Computed values

SrLa$_{2}$TiO$_{6}$ (C2/m, #12) by DFT-HSE06 -> formation energy per atom -3.34 eV per atom
Al$_{2}$O$_{3}$ (R3m, #160) by HSE06+BSE -> lowest direct exciton binding energy 0.513 eV, optical gap (lowest bright exciton) 5.527 eV, refractive index at 589 nm including excitonic effects 1.765 [expt.: Al2O3 (R-3c): exciton binding 0.13 eV (from a model of the critical points, by vacuum ultraviolet spectroscopy); Al2O3 (sapphire, R-3c): refractive index 1.76 (visible)]
Ti$_{4}$CN$_{3}$ (Cmmm, #65) by DFT-r2SCAN -> resistivity ρ at 300 K 16.5 uOhm cm
Pb4CdSTe4 (R-3m), at 6 GPa by DFT-PBEsol (remark: doubtful: the gap is so narrow that the bands may be crossed or inverted) -> calculated electronic band gap 0.14 eV
Mn$_{2}$C (Pnnm, #58) by HISS (remark: doubtful) -> DOS near E$_{F}$ (about ±0.2 eV) 0.252 states/eV per atom, near-E$_{F}$ spin polarization -29.46 %, highest spin moment of any atom 3.297 Bohr magnetons
Sc$_{2}$GaN$_{3}$ (P3m1, #156) by DFT-PBEsol -> calculated electronic band gap 2.46 eV
BeMg3S2SeTe (Cm), +0.8% uniaxial strain along [010] by DFT-r2SCAN -> static ε$_{r}$ 7.3
BiSbSe$_{3}$ (P2$_{1}$/m, #11) by DFT-HSE06 -> calculated electronic band gap 0.97 eV
GeSi$_{2}$N$_{4}$ (Fd-3m, #227) by mBEEF -> calculated E$_{g}$^dir 3.775 eV
LaTiNi2Zn (I-4m2) by DFT-HSE06 -> formation energy per atom -0.24 eV per atom
PoTe$_{3}$Se$_{8}$ (C2, #5) by PET-MAD-S 1.6+D3(BJ) (machine-learned potential) -> formation energy per atom -0.01 eV per atom
Hf$_{4}$Nb$_{4}$Ni$_{3}$Pd (I4mm, #107) by SevenNet-0 (machine-learned potential) -> transverse elastic wave velocity in the polycrystal 1.368 km s⁻¹, Debye temperature from elastic constants 179.3 K
Na3In3Se2S4 (C2/m) by SOGGA11 -> formation energy per atom -0.79 eV per atom
BaAg2SiSe2S2 (Fmm2) by DFT-r2SCAN -> formation energy per atom -1.00 eV per atom
W2SeSO8 (Cm) by BLYP (remark: doubtful: it includes the strain energy of another functional's geometry) -> formation energy per atom -1.37 eV per atom
baddeleyite-type TaNO by DFT-r2SCAN -> static ε$_{r}$ 25.2